r2SCAN meta-GGA run on trigonal TiNb2 (space group P-3m1), spin-orbit: if heavy finished: logarithmic mean energy of the phonons that couple in r2SCAN, with any correction for spin-orbit coupling = 14.7 meV, London penetration depth without defects in r2SCAN, with any correction for spin-orbit coupling = 58 nm, coherence length without defects in r2SCAN, with any correction for spin-orbit coupling = 10 nm, spread of the superconducting gap over the Fermi surface in r2SCAN, with any correction for spin-orbit coupling = 17 %, product of λ and the phonons' mean square energy in r2SCAN, with any correction for spin-orbit coupling = 408 meV²
HSE06 hybrid DFT run on KBaAs (space group F-43m) finished: computed least direct gap = 1.95 eV
r2SCAN meta-GGA run on NaMnTe2 (space group R-3m) finished: energy of formation = -0.72 eV per atom
r2SCAN meta-GGA run on monoclinic Li5AgIn4Al2Te12(130) slab (space group C2) finished: surface energy = 0.35 J/m²
r2SCAN meta-GGA run on tetragonal La4Nb4W5O27 (space group P4/mmm) (remark: the magnetic order is undecided) finished: largest atomic moment = 0.49 μB, magnetisation = 0.03 T, size of the spin polarisation at Fermi level = 28 %, lead of parallel spins over the best other order = 3 meV per magnetic atom
r2SCAN meta-GGA run on rhombohedral LiTaO2 (space group R3m) finished: bulk modulus = 171 GPa
r2SCAN+rVV10 run on monoclinic Cs2Te2S(11-1) slab (space group P2_1) finished: surface energy = 0.25 J/m²
r2SCAN meta-GGA run on β-Sn(101) slab finished: surface energy = 0.46 J/m² [measured: Sn (I41/amd): mean surface energy = 0.68 J/m² (polycrystal)]
r2SCAN meta-GGA run on monoclinic Zr5AlSi2N (space group C2/c), spin-orbit: if heavy finished: phonon-limited resistivity at 300 K along the best direction in r2SCAN, with any correction for spin-orbit coupling = 92.08 μΩ cm, ratio of the highest to the lowest resistivity by direction in r2SCAN, with any correction for spin-orbit coupling = 1.77, phonon-limited resistivity at 77 K by Ziman's formula in r2SCAN, with any correction for spin-orbit coupling = 17.95 μΩ cm, rise of the phonon-limited resistivity with temperature at 300 K in r2SCAN, with any correction for spin-orbit coupling = 0.369 % per K, Drude lifetime of the electrons at 300 K in r2SCAN, with any correction for spin-orbit coupling = 8.9 fs, plasma energy in r2SCAN, with any correction for spin-orbit coupling = 2.18 eV
r2SCAN+rVV10 run on rhombohedral ordered AlSb0.8P0.2(11-20) slab (space group R3m) finished: surface energy = 0.72 J/m²
r2SCAN+rVV10 run on InAl2Sb3 (space group Amm2), (011) surface (remark: may be polar) finished: surface energy = 0.74 J/m²
r2SCAN meta-GGA run on rhombohedral ScTi4B6C2 (space group R-3m) finished: resistivity at 300 K of a square wire 8 nm wide in r2SCAN = 30.8 μΩ cm
r2SCAN meta-GGA run on ThIrSb (space group P63mc) (remark: without scattering by electrons; metallic, and in good metals electrons carry most of the heat; the lattice part leaves out scattering by electrons, so may be too high) finished: lattice thermal conductivity along a at 300 K by the Boltzmann equation in r2SCAN = 1.21 W/(m K), lattice thermal conductivity along b at 300 K by the Boltzmann equation in r2SCAN = 1.21 W/(m K), lattice thermal conductivity along c at 300 K by the Boltzmann equation in r2SCAN = 1.64 W/(m K), mean lattice thermal conductivity with one isotope of each element at 300 K by the Boltzmann equation in r2SCAN = 1.36 W/(m K), lattice thermal conductivity in its best direction at 300 K by the Boltzmann equation in r2SCAN = 1.64 W/(m K)
r2SCAN meta-GGA run on trigonal Li6Al2Si (space group P-3m1) finished: density = 1.46 g/cm³, energy above competing phases = 8 meV/atom, cohesive energy = 2.59 eV/atom, states at Fermi level = 0.21 per eV per atom
r2SCANh run on monoclinic Ga2Se3 finished: volume = 25.1 Å³ per atom [measured: volume = 24.56 Å³/atom (diffraction)]
evGW0 from r2SCAN run on rhombohedral InGaSe3 (space group R3m) finished: least direct gap by evGW0 = 1.61 eV